formula; symmetry; theory; remark; formation energy [eV per atom]; expt.
Ti2WNbRu4; Pmmm; DFT (PBE); -; -0.4; -
NiAs-type cobalt arsenide; -; DFT (PBEsol); -; -0.3; CoAs (Pnma): formation enthalpy = -56.9 kJ/mol
VCuBr2F; P2/m; DFT (PBEsol); -; -0.9; -
Pt6PbSi2; P-6; PET-OMat-S (machine-learned potential); -; -0.4; -
ScGe2SbTe5; P3m1; DFT-LDA; doubtful: it includes the strain energy of another functional's geometry; -0.4; -
MnP-type PdSi; Pnma; MACE-MPA-0 (machine-learned potential); -; -0.6; formation enthalpy = -54 kJ/mol, or -0.28 eV/atom
rock-salt cadmium sulfide; -; SevenNet-l3i5+D3(BJ) (machine-learned potential); -; -0.6; CdS (P63mc): formation enthalpy = -144 kJ/mol (298 K)
MnFe3; P-6m2; r2SCAN meta-GGA; -; 0.6; -
monoclinic hafnium oxide; -; r2SCAN meta-GGA; doubtful: it includes the strain energy of another functional's geometry; -3.8; formation enthalpy = -3.955 eV/atom (298 K, Barin thermochemical tables)
ordered Zr0.25Hf0.5Ti0.25Se2; C222; TPSS; doubtful: it includes the strain energy of another functional's geometry; -1.2; -
CrMnSeTe; P3m1; DFT (PBEsol); doubtful: the run may have ended in a false, metastable or unconverged electronic or spin state; 0.1; -
Ba2ZrHfO6; P4/mmm; DFT (PBE); -; -3.3; -
ZnInAlS4; I-4; DFT-LDA; -; -0.9; -
ordered PtNiGe0.5Si1.5; Pm; DFT-LDA; doubtful: it includes the strain energy of another functional's geometry; -0.6; -
HfZrO4; C2/m; DFT (PBEsol); -; -3.5; -
GeBi3SbSe7; P3m1; DFT-LDA; -; -0.3; -
Cs2TlLaCl6; Fm-3m; DFT (PBE); -; -2.0; -
RhPtAl2; P4/mmm; RPBE; doubtful: it includes the strain energy of another functional's geometry; -0.9; -
VBN2; P-6m2; DFT (PBE); "not the ground state; doubtful: it includes the strain energy of another functional's geometry"; 0.1; -
In3PAsBi; Imm2; DFT-LDA; -; -0.1; -
BeCdSeTe; R3m; PET-OMat-S (machine-learned potential); -; -0.2; -
KBiHf2O6; P4/mmm; DFT (PBE); -; -2.6; -
TaSbO5; Cmcm; DFT (PBE); doubtful: it includes the strain energy of another functional's geometry; -1.9; -
Ti3IrSi4; Pm; PET-OMat-S (machine-learned potential); -; -0.6; -